Calculated properties

formula & symmetry & case & theory & computed E_gap [eV] & experimental value \\
\hline
Pb3SnSTe3 & R3m & - & AM05 & 0.30 & - \\
orthorhombic Cu2ZnSiS4 & - & +2.25% uniaxial strain along [001] & HSE06 hybrid DFT & 2.66 & unstrained Cu2ZnSiS4 (wurtz-stannite, Pmn21): band gap 2.97 eV (300 K, indirect) \\
RbKZn2P2 & P-3m1 & - & HSE06 hybrid DFT & 1.52 & - \\
HfTaPt10 & C2/m & -3% biaxial strain in the (001) plane & HSE06 hybrid DFT & 0.00 & - \\
TiVB4 & P6/mmm & - & HSE06 hybrid DFT & 0.00 & - \\
Hf3Te2 & I4/mmm & - & vdW-DF-C09 & 0.00 & - \\
In2Ga3As5 & Imm2 & - & LAK & 0.85 & Ga0.6In0.4As (alloy, F-43m): band gap 0.9 eV (polycrystal, direct, n-type, extrapolated to 0 K, optical absorption) \\
InGaAl2N4 & R3m & - & rSCAN & 1.46 & - \\
MnO & P6_3mc & on the lattice of CdO & PBEsol+DMFT & 2.52 & unstrained MnO (Fm-3m): band gap 3.7 eV \\
Ag2GaAlS4 & I-4 & - & HSE06 hybrid DFT & 2.74 & - \\
Ti5Te & Cmmm & at 4 GPa & SG4 & 0.00 & - \\
ZrSeS & Cm & - & SCAN+rVV10 & 0.85 & ZrSeS (alloy, P-3m1): band gap 1.32 eV (optical absorption) \\